Sb7O5F11 (C2, monoclinic), at 5 GPa by PBEsol => volume 13.2 Å³ per atom
In2O3 (C2/m, monoclinic), at 10 GPa by MS2 => mean electron effective mass 0.15 electron masses [expt.: In2O3 (cubic, Ia-3) at ambient pressure: electron mass 0.3 m_e]
CrNi2Ga (P4/mmm) by MACE-MPA-0 (machine-learned potential) (remark: without LO-TO splitting) => highest zone-center phonon frequency 232 cm⁻¹
TiW2NiSi4 (Pm, monoclinic), +2.4% uniaxial strain along [010] by LDA => density of states within about 0.2 eV of the Fermi level 0.666 states/eV per atom
Nb5Ta (P-62m, hexagonal) by PBEsol => density of states within about 0.2 eV of the Fermi level 1.333 states/eV per atom
W2Pt4Ni3 (C2/m, monoclinic) by PET-OMat-S (machine-learned potential) => lowest optical phonon at the zone centre (negative if imaginary) 74.86 cm⁻¹
TiCrMn2Rh12 (I4/mmm, tetragonal) by r2SCAN => density of states within about 0.4 eV of the Fermi level 1.058 states/eV per atom, spin polarisation near the Fermi level 22.73 %, largest spin moment on one atom 3.803 μB
CaPbSn2O6 (Pmm2) by HSE06@PBE => theoretical band gap 3.12 eV
Fe2Co5Ni3 (C2/m, monoclinic) by r2SCAN (remark: doubtful: it includes the strain energy of another functional's geometry) => formation energy -0.02 eV per atom
ordered Ti0.5Zr0.5O2 (C2/m, monoclinic) by HSE06 => theoretical smallest direct gap 4.977 eV, median energy of the optical transitions 8.813 eV [expt.: Ti0.5Zr0.5O2 (alloy, Pbcn): band gap 3.65 eV (diffuse reflectance at room temperature)]
Cs2Li2NiPdSe4 (Pmm2, orthorhombic) by CAM-B3LYP => theoretical smallest direct gap 4.646 eV
Mg2SO4 (P2/c, monoclinic) by r2SCAN+D3(BJ) => hole mass (harmonic mean over directions) 0.482 m_e
SnGeSi7C3 (Cm), -4.5% biaxial strain in the (001) plane by HSE06 => density of states within about 0.4 eV of the Fermi level 0.119 states/eV per atom
BaOsF6 (R-3m, rhombohedral), at 5 GPa by HSE06 => volume 14.0 Å³ per atom
TaNiGe (P-62m, hexagonal) by TPSS (remark: doubtful: it includes the strain energy of another functional's geometry) => energy relative to the Pnma structure 80.57 meV/atom
W2Mo (Cmcm, orthorhombic) by HSE06 => theoretical band gap 0.00 eV